Q: What does M11 give for 3R-MoSe2 (R3m)?
A: The computed E_gap is 5.54 eV.
As measured, MoSe2 (3-layer polytype, R3m) has an optical gap of 1.4 eV (nanostructure, 2 layers, 4 K, photoluminescence).

Task: estimate the OFR2 result for Nb₄TeS (#74).
Answer: computed E_gap 0.00 eV

Q: What does RS-DDH give for LiHClBr (#8)?
A: The computed E_gap is 8.01 eV.

Q: What does evGW@r2SCAN give for Rb₄LiH₅ (#166)?
A: The computed E_gap is 6.00 eV.

Task: estimate the DFT-HSE06 result for SnPbGe₂Si₈ (#1).
Answer: computed E_gap 0.69 eV

Task: estimate the r2SCAN+SOC result for Zr₄Ge₂CN (#164).
Answer: computed E_gap 0.00 eV

Q: What does DSH give for 3R-AgInO₂ (-2% strain applied along the [112̄0] axis)?
A: The computed E_gap is 2.30 eV.
In the lab, unstrained AgInO2 (3-layer polytype, R-3m) shows a band gap of 2.1 eV (powder, diffuse reflectance).

Q: What does DFT-HSE06 give for CsClF₆ (#148) (biaxially strained by +1.6% in the (0001) plane)?
A: The computed E_gap is 4.60 eV.

Task: estimate the HSE12s result for TiMoSi₄ (#22).
Answer: computed E_gap 0.00 eV

Q: What does DFT (LDA) give for TiNi4Ga (Cmmm)?
A: The computed E_gap is 0.00 eV.

Q: What does DFT-HSE06 give for Zn₂SSe (#8)?
A: The computed E_gap is 2.73 eV.

Q: What does LAK give for Pt3Pd5 (R-3m) (on the lattice of Pt3Ag5)?
A: The computed E_gap is 0.00 eV.

Task: estimate the DFT-HSE06 result for hexagonal Li₃Sb.
Answer: computed E_gap 0.89 eV
Experiment gives Li3Sb (P63/mmc) a band gap of 1.0 eV (hexagonal, n-type).

Task: estimate the HSE12s result for Zr₂CuSn (#123).
Answer: computed E_gap 0.00 eV

Q: What does DFT-HSE06 give for SnS (#62) (+2.4% [001] uniaxial strain, lateral dimensions fixed)?
A: The computed E_gap is 1.05 eV.
Measurements on unstrained SnS (orthorhombic, Pnma) find a band gap of 1.08 eV (single crystal, 300 K, indirect, optical absorption).

Task: estimate the DFT-HSE06 result for LaPdSn (#187).
Answer: computed E_gap 0.00 eV

Task: estimate the v2-sregTM result for ZnTaVO6 (P1) (+2% biaxial strain in the (001) plane).
Answer: computed E_gap 2.58 eV

Task: estimate the PBEsol+D3(BJ) result for AgAlSe₂ (#115).
Answer: computed E_gap 0.75 eV
In the lab, AgAlSe2 (chalcopyrite, I-42d) shows a band gap of 2.55 eV.

Task: estimate the HISS result for Ge5Sn3 (P-4m2).
Answer: computed E_gap 0.00 eV

Q: What does DD-PBE0 give for LaAuS2 (C2/m)?
A: The computed E_gap is 2.68 eV.

Q: What does DFT-PBEsol give for CaPdAg₄ (#216)?
A: The computed E_gap is 0.00 eV.

Task: estimate the PBE0+SOC result for In2Al5As4P3 (R3m) (-0.5% biaxial strain in the (0001) plane).
Answer: computed E_gap 2.06 eV

Q: What does DFT (LDA) give for SrCaCd₂Sn₂ (#156) (at the lattice parameters of SrCaZn₂Sn₂)?
A: The computed E_gap is 0.00 eV.

Task: estimate the v2-sregTM result for LuInW₂O₈ (#164) (remark: doubtful: the result may owe much to the strain of another method's geometry).
Answer: computed E_gap 4.25 eV